First-principles data

hexagonal YH₃O₃(0001), film thickness 5.2 Å by vdW-DF3-opt1 → calculated direct gap Eg,dir 3.763 eV
Ba4PbAt4, (001) film, about 11 Å thick (on the ordered crystal's own axes), with I for the outermost At by r²SCAN → calculated direct gap Eg,dir 0.585 eV
Ba6PtAs2 in C2/m, (010) surface, 4.6 Å film by HSE → calculated direct gap Eg,dir 0.253 eV
FeSbSe in P2₁/c by WC → calculated direct gap Eg,dir 0.560 eV
AuTlS₂(1 0 0) in P4/mbm, film thickness 14.8 Å by HISS+SOC → calculated direct gap Eg,dir 1.762 eV
CdHg₂Zn₂Te₅(0 1 0) in R3m, film thickness 4.5 Å by HSE → calculated direct gap Eg,dir 2.513 eV
hexagonal CrSi₂(0001), film thickness 12.6 Å by HSE → calculated direct gap Eg,dir 0.548 eV; vs expt.: bulk CrSi2 (P6222): smallest direct gap 0.67 eV (optical absorption)
Hf₂TiSnS₈ in C2/m, freestanding sheet, 2-layer by rVV10 → calculated direct gap Eg,dir 0.681 eV
YGaF6 in Fm-3m, (001) surface, 12.2 Å film by HISS → calculated direct gap Eg,dir 8.449 eV
In3Ga2PSb4 in Imm2, (100) surface, 4.4 Å film by HSE → calculated direct gap Eg,dir 1.334 eV
CsAsH(0 1 0) in C2/m, film thickness 11.3 Å by HSEsol → calculated direct gap Eg,dir 0.950 eV
thortveitite-type Ca₂As₂O₇(1 1 0) in C2/m, film thickness 5.5 Å by HISS (remark: doubtful: the cells may differ in a second way, such as a distortion that only some of them made, so their differences needn't come from the stated change) → calculated direct gap Eg,dir 6.516 eV
Ba2OHI in C2/m, (100) surface, 12.2 Å film by r²SCAN+D3(BJ)-ATM → calculated direct gap Eg,dir 3.768 eV
ZrPt₄S₅Se₅ in Cm by rVV10 → calculated direct gap Eg,dir 0.501 eV
InRhO₃ perovskite(0 0 1), film thickness 7.9 Å by HSE → calculated direct gap Eg,dir 2.131 eV
LiBaBi(1 0 0) in P4/nmm, film thickness 12.4 Å by HSE → calculated direct gap Eg,dir 1.226 eV
SrMg2F6 in P-31m, (11-20) surface, 10.5 Å film by HSE → calculated direct gap Eg,dir 8.189 eV
MgAg2SiTe4 in I-42m, (100) surface, 15.7 Å film by TASK → calculated direct gap Eg,dir 1.076 eV
MgBeZnTe3 in P3m1 by HSE → calculated direct gap Eg,dir 2.797 eV
CdSn₄Te₅(1 1 0) in I4, film thickness 20.9 Å by HSE12s → calculated direct gap Eg,dir 0.749 eV
In₂GeSTe₂(11-20) in P3m1, film thickness 4.1 Å by HSE → calculated direct gap Eg,dir 1.200 eV
Ag2ClBr in Fmm2 by TASK → calculated direct gap Eg,dir 2.876 eV
GeBiTe₃ in P-31m, freestanding sheet, 3-layer by HSE06+D3(BJ) → calculated direct gap Eg,dir 1.157 eV
Sr₂CaIn₂As₄ in C2/m by HSE → calculated direct gap Eg,dir 0.753 eV, hole effective mass (harmonic mean over directions) 0.469 m_e
MgSi₂O₅(0 0 1) in Cmcm, film thickness 4.8 Å by r²SCAN → calculated direct gap Eg,dir 3.684 eV
Cd₂SSe(1 1 0) in I-42d, film thickness 4.2 Å by HISS → calculated direct gap Eg,dir 3.283 eV
HgInPSe(11-20) in R3m, film thickness 8.4 Å by HSE → calculated direct gap Eg,dir 1.687 eV
In₃Se₂S₂(0 1 0) in C2/m, film thickness 7.7 Å by r²SCAN+D3(BJ)-ATM → calculated direct gap Eg,dir 2.207 eV
MgZn₃O₄(1 1 0) in Cmcm, film thickness 11.0 Å by HSE → calculated direct gap Eg,dir 3.184 eV; vs expt.: Mg0.25Zn0.75O (alloy, wurtzite, P63mc): band gap 3.8 eV (film, 300 K, optical absorption)
SnBr₂ in P-3m1, freestanding sheet, 2-layer by HSEsol → calculated direct gap Eg,dir 2.979 eV; vs expt.: bulk SnBr2 (Pnma): band gap 3.4 eV (powder, 300 K, diffuse reflectance)
YHBrI in P-3m1, sheet, 2 layers by r²SCAN+D3(BJ) → calculated direct gap Eg,dir 3.802 eV
InGeS₃ in P-31m, freestanding sheet, 2-layer by HSE06+D3 → calculated direct gap Eg,dir 2.921 eV